Simulation summary

r2SCAN predicts that monoclinic ordered Sn1.5Si0.5Pb [Cm] has a ⟨d⟩ from the Pb site to its 4 NNs of 2.913 Å. WC gives hexagonal HfN (hafnium nitride) [P63/mmc] a DOS near EF (about ±0.2 eV) of 0.353 states/eV per atom. PBE predicts that rhombohedral HgCuSTe [R3m] has a DOS near EF (about ±0.2 eV) of 0.614 states/eV per atom. PBEsol predicts that a 2D sheet of WReO6 (under an in-plane biaxial strain of +0.5%) (remark: doubtful) has an average nearest-neighbor distance ⟨dNN⟩ of 1.800 Å and a shortest O nearest-neighbour distance of 1.678 Å. PBE+rVV10L gives orthorhombic NiNbO4 [Immm] (lattice fixed to that of FeNbO4) a DOS near EF (about ±0.4 eV) of 0.423 states/eV per atom and a maximum atom-resolved spin moment of 0.684 Bohr magnetons. PBE gives orthorhombic ErCo2Cd3 [Cmcm] a formation energy per atom of 0.0 eV atom⁻¹. PBE predicts that tetragonal PbGeTi2O6 [P4/mmm] (lattice fixed to that of PbGeHf2O6) (remark: doubtful) has an electron effective mass of 0.73 mₑ. GW (G0W0@PBE) predicts that monoclinic HfZrS2Se2 [Cm] (+2.25% [001] uniaxial strain, lateral dimensions fixed) has a calculated electronic band gap of 1.3 eV. PBEsol predicts that orthorhombic Pd3Au2CuSn2 [Pmm2] has a volume of 16 Å³ per atom. r2SCAN gives orthorhombic PbZrO3 (lead zirconate) [Amm2] (+0.8% equibiaxial strain in (001)) a harmonic mean of the directional hole effective masses of 0.623 mₑ, a strain energy Es of 1.453 meV per atom and an average in-plane stress (tensile positive) of 2.149 GPa. r2SCAN gives trigonal Zr3Ta3Al2C4 [P3m1] (lattice fixed to that of Ti3Ta3Al2C4) a DOS near EF (about ±0.4 eV) of 0.308 states/eV per atom. PBE gives tetragonal ordered W0.5Mo0.5O3 [P4mm] (+2% equibiaxial strain in (001)) a volume of 15 Å³ per atom. PBEsol predicts that zinc-blende ZnS [F-43m] (+2% equibiaxial strain in (111)) has a calculated lowest direct band-gap energy E_dir of 1.846 eV. In the lab, unstrained ZnS (β, F-43m) shows a band gap of 3.6 eV (0 K). rVV10 predicts that trigonal Ge2V2Te5 [P-3m1] (-1% equibiaxial strain in (0001)) has a total magnetic moment per atom of 0.5 μB per atom. MACE-MPA-0 (machine-learned potential) gives orthorhombic Ir2PtCuAl8 [C222] a compression modulus of 145 GPa. MACE-MPA-0 (machine-learned potential) gives monoclinic PbSi2Ge3 [Cm] a volume of 25 Å³ per atom. PBEsol gives a 2D sheet of BiTaSe4 a workfunction of 5.6 eV. HSE06 gives cubic ordered Si0.375Ge0.625 [P-43m] a calculated lowest direct band-gap energy E_dir of 1.110 eV. PBE gives orthorhombic ordered Cd0.5Zn0.5O [Pmc21] (under uniaxial strain of +3% in the [001] direction) a first-shell O bond distance (max.) of 2.247 Å and an average transverse strain of -1.033 %. WC predicts that monoclinic ordered Rb0.4K0.6Cl [C2/m] (+1.2% equibiaxial strain in (010)) has an electron effective mass of 0.39 mₑ. HSE06 predicts that a 2D sheet of Sc2Te3 (scandium(III) telluride) (uniaxial strain εxx = -1%, x ∥ shortest lattice vector) has a calculated lowest direct band-gap energy E_dir of 1.917 eV. PBE gives orthorhombic KBiHf2O6 [Amm2] (+0.8% equibiaxial strain in (001)) a harmonic mean of the directional hole effective masses of 1.832 mₑ, a strain energy Es of 1.505 meV per atom and an average in-plane stress (tensile positive) of 2.279 GPa. LDA gives GeBi3SbTe7 [P3m1] a calculated lowest direct band-gap energy E_dir of 0.269 eV. SevenNet-0 (machine-learned potential) predicts that Ni4N [R-3m] has a lowest zone-center optical phonon frequency (negative if imaginary) of 79.07 1/cm. SevenNet-0 (machine-learned potential) gives rhombohedral ordered CdSe0.5Te0.5 [R-3m] a formation energy per atom of -0.4 eV atom⁻¹. PBEsol predicts that orthorhombic barium titanate (-1.2% equibiaxial strain in (001)) has a volume of 13 Å³ per atom. Measurements on unstrained BaTiO3 (Amm2) find a volume of 12.85 Å³/atom (diffraction). r2SCAN predicts that CdHgTe2 [P3m1] (-1% uniaxial strain along [11-20]) (remark: doubtful) has a calculated electronic band gap of 0.2 eV. MACE-MPA-0 (machine-learned potential) predicts that trigonal ZrTiVN3 [P3m1] has a volume of 10 Å³ per atom. PBEsol gives tetragonal VNbO4 [P-421m] (lattice fixed to that of TaNbO4) a DOS near EF (about ±0.4 eV) of 0.430 states/eV per atom, a spin polarization near the Fermi level of 86.07 % and a maximum atom-resolved spin moment of 1.397 Bohr magnetons. SevenNet-0 (machine-learned potential) predicts that HfTi3O8 [P2/m] (-1% biaxial strain in the (001) plane) has a strain energy Es of 1.944 meV per atom and an average in-plane stress (tensile positive) of -2.780 GPa. PBE gives monoclinic ordered Ga0.5In0.5Sb [C2/m] a volume of 26 Å³ per atom. r2SCAN gives LaOs4Sb12 [Im-3] (at 4 GPa) an a-axis length of 9.262 Å, a calculated density of 9.868 g/cm^3, an average nearest-neighbor distance ⟨dNN⟩ of 2.664 Å, a shortest Os nearest-neighbour distance of 2.613 Å, a first-shell Os bond distance (max.) of 2.613 Å and a relative volume variation of -3.321 %. Experiment gives LaOs4Sb12 (filled skutterudite, Im-3) at ambient pressure a = 9.303 Å.